Calculated properties

We ran r2SCAN+rVV10 on Rb₂ZrF₆ (P3̄m1, #164) and found that its lattice constant a is 6.064 Å and its lattice constant c is 4.698 Å. Measurements on it find a = 6.16, c = 4.82 Å (diffraction).

We ran BEEF-vdW on NaClO₃ (P2₁3, #198) and found that its volume is 15.2 Å³/atom. In experiments on it, the volume is 14.18 Å³/atom (diffraction).

When elpasolite Cs₂NaBiCl₆ is calculated with AM05, the lattice constant a is 10.986 Å. Experiment gives Cs2NaBiCl6 (Fm-3m) a = 10.843 Å (298 K, diffraction).

We ran revPBE+D3 on tetragonal BaO₂ and found that its energy of formation is -1.92 eV/atom. Experimentally, it has a formation enthalpy of -152.4 kcal/mol (291 K).

We ran HISS on Pb₃(B₃O₇)(NO₃) (Pnma, #62) (geometry optimized with r2SCAN) and found that its computed band gap is 5.02 eV.

When orthorhombic perovskite LaInO₃ is calculated with rVV10, the energy of formation is -2.69 eV/atom.

When tetragonal BiOI (P4/nmm, #129) is calculated with r2SCAN+rVV10 (remark: the highest polar mode's), the TO phonon at Γ is 449 cm⁻¹.

We ran HSE06+D3 on IrSn₂ (Fm3̄m, #225) and found that its lattice constant a is 6.263 Å. Experiment gives it a = 6.34 Å (fluorite, 298 K).